First-principles data

coronene (C24H12) in P21/c, pressurized to 3 GPa | PET-OMAD-S+D3(BJ) (machine-learned potential) | average volume per atom 8.0 A^3/atom [observed: C24H12 (P21/c) at ambient pressure: volume = 9.92 Å³/atom (diffraction)]
dolomite-type MgCdC2O6 in R-3, -1.5% uniaxial strain along [11-20] | r²SCAN | theoretical band-gap energy 4.38 eV
Fe2CoPd9 in P4/mmm | PBEsol | average volume per atom 13.9 A^3/atom
SnTiPt2Se8 in P2/m | LDA (remark: doubtful: it includes the strain energy of another functional's geometry) | enthalpy of formation -0.50 eV atom⁻¹
Cu3Te6BrCl2 in P1 | PBEsol | enthalpy of formation -0.21 eV atom⁻¹
C11H15AuCl2N2O2 in P1 | rVV10 (remark: doubtful: the cell isn't fully relaxed) | electron effective mass m* 4.42 m₀
HfZrFe4 in P-3m1, in the unit cell of HfTiFe4 | MACE-MPA-0 (machine-learned potential) | compression modulus 188 GPa
zinc aluminate (ZnAl2O4) in P-42m | MS-PBEl | enthalpy of formation -2.42 eV atom⁻¹ [observed: ZnAl2O4 (gahnite, Fd-3m): formation enthalpy = -493.6 kcal/mol, or -3.058 eV/atom (298 K)]
Be3CdMg3S7 in R3m | PET-OMAD-S (machine-learned potential) | average volume per atom 19.1 A^3/atom
FePd2PtNi4 in Pmmm, in the unit cell of FeCo2PtNi4 | r²SCAN | magnetic moment per atom 0.86 μB per atom
CH3Cl in P21/c | HSE06+D3(BJ) (remark: without LO-TO splitting) | maximum zone-center phonon frequency (no LO-TO splitting) 3212 cm^-1
ScMnCl5 in C2/c, parallel spin alignment | BEEF-vdW | average volume per atom 28.8 A^3/atom